Task: estimate the PBEsol result for L10 RhMn (P4/mmm).
Answer: K0 195 GPa

Q: What does LDA give for PbCd2SeTe2 (P3m1) (at 1 GPa) (remark: doubtful: the result may owe much to the strain of another method's geometry)?
A: The conduction-band effective mass is 0.16 m0.

Task: estimate the r²SCAN result for rhombohedral Zr4N3 (R3m, no. 160) (+0.8% (0001) biaxial strain).
Answer: unit-cell edge length a 3.263 Å, lattice constant c 31.92 Å, calculated density 6.888 g/cm3, mean NN distance 2.280 Å, shortest Zr nearest-neighbour distance 2.246 Å and d_max from Zr to its first coordination shell 2.352 Å

Q: What does r²SCAN give for hexagonal SrPd2In (P63/mmc, no. 194)?
A: The formation energy per atom is -0.69 eV/atom.

Q: What does PBEsol give for tetragonal CsCuBr3 (I4/mmm, no. 139)?
A: The isotropic shear modulus μ (Hill approximation) is 6.54 GPa, the Young's modulus (Voigt–Reuss–Hill average) is 17.41 GPa, the elastic constant C11 is 38.30 GPa, the elastic constant C12 is 13.93 GPa, the elastic constant C13 is 6.69 GPa and the elastic constant C33 is 27.04 GPa.

Q: What does PBEsol give for orthorhombic NbMoTi2O8 (C222, no. 21) (-3% (001) biaxial strain)?
A: The spin polarization ratio near the Fermi energy is 28.63 %, the largest local magnetic moment (spin contribution) is 1.426 μB, the strain energy is 10.24 meV atom⁻¹ and the average in-plane normal stress (+ tensile, − compressive) is -4.228 GPa.

Q: What does HSE06 give for Hg8SeTe7 (Pmm2)?
A: The mean atomic volume is 34.6 Å³/atom.

As measured, unstrained Li3N (P6/mmm) has a refractive index of 2.12 (at 589 nm).
Q: What does PBEsol give for Li3N (P6/mmm) (+1.2% biaxial strain in the (0001) plane) (remark: doubtful)?
A: The lowest zone-center optical phonon frequency (negative if imaginary) is -75.51 cm-1, the average ε∞ is 5.981 and the long-wavelength index of refraction (isotropic average) is 2.446.

Measurements on MgSiN2 (Pna21) find a smallest direct gap of 6.35 eV (film, optical transmittance).
Q: What does GW (G0W0@HSE06) give for monoclinic MgSiN2 (Cm, no. 8)?
A: The theoretical Eg (direct) is 4.516 eV.

Task: estimate the LDA result for triclinic C28H26Ge2 (P-1, no. 2) (remark: doubtful: it includes the strain energy of another functional's geometry).
Answer: formation energy per atom 0.06 eV/atom

Task: estimate the r²SCAN result for orthorhombic Ti2As (Pnma, no. 62).
Answer: theoretical band gap 0.00 eV

Q: What does B1WC give for trigonal CdZn2Te3 (P3m1, no. 156)?
A: The theoretical Eg (direct) is 1.772 eV.